NaCl-type gadolinium phosphide
functional: DFT (PBE)
theoretical density: 6.63 g/cm3
E_coh: 5.21 eV/atom
DOS(EF): 0.09 per eV per atom
lab value: density = 6.668 g/cm³ (X-ray)

hexagonal diamond Si (space group P63/mmc)
functional: HSE06 hybrid DFT
calculated min. direct gap: 1.69 eV
lab value: Si (Fd-3m): smallest direct gap = 3.5 eV (single crystal, approximate)

Fe5NiO8 (space group No. 10)
functional: r²SCAN+U
formation energy: -1.57 eV/atom

MoFeKF6 (space group No. 8)
functional: r²SCAN+U
formation energy: -2.78 eV/atom

VBaSi2O7 (space group No. 87)
functional: r²SCAN+U
atomic volume: 13.0 Å3/atom

B2 sodium fluoride
functional: HSE06 hybrid DFT
magnetic moment per atom: 0.00 μ_B/atom

NaAuI4 (space group F222)
functional: DFT (PBE)
calculated min. direct gap: 1.01 eV

Mn2Sr7O10 (space group No. 166)
functional: r2SCAN meta-GGA
largest local moment: 3.03 μ_B
μ_0M_s: 0.00 T

HfAg2Tl2Se4 (space group No. 134)
functional: r²SCAN+rVV10
magnetic moment per atom: 0.00 μ_B/atom

SrCaC2O6 (space group No. 148)
functional: HSE06 hybrid DFT
calculated band gap Eg: 6.87 eV

LiPdPtZn (space group F-43m)
functional: r2SCAN meta-GGA
magnetic moment per atom: 0.00 μ_B/atom

Fe8As (space group No. 148)
functional: r2SCAN meta-GGA
largest local moment: 2.77 μ_B
μ_0M_s: 2.27 T
absolute spin polarisation at the Fermi level: 31 %
ferromagnetic stabilization energy relative to the lowest competing magnetic order: 249 meV per magnetic atom

CaIr2P2 (space group P3121)
functional: DFT (PBE)
atomic volume: 18.2 Å3/atom
lab value: volume = 17.74 Å³/atom (diffraction)

C15 V2Zr (space group No. 227)
functional: DFT (PBE)
magnetic moment per atom: 0.00 μ_B/atom

Li3Ni2RuO6 (space group C2)
functional: PBE0
formation energy: -1.63 eV/atom

ZrGa2 (space group Fd-3m)
functional: r2SCAN meta-GGA
theoretical density: 7.52 g/cm3
energy above the lowest-energy combination of other phases: 92 meV atom⁻¹
E_coh: 4.34 eV/atom
DOS(EF): 0.13 per eV per atom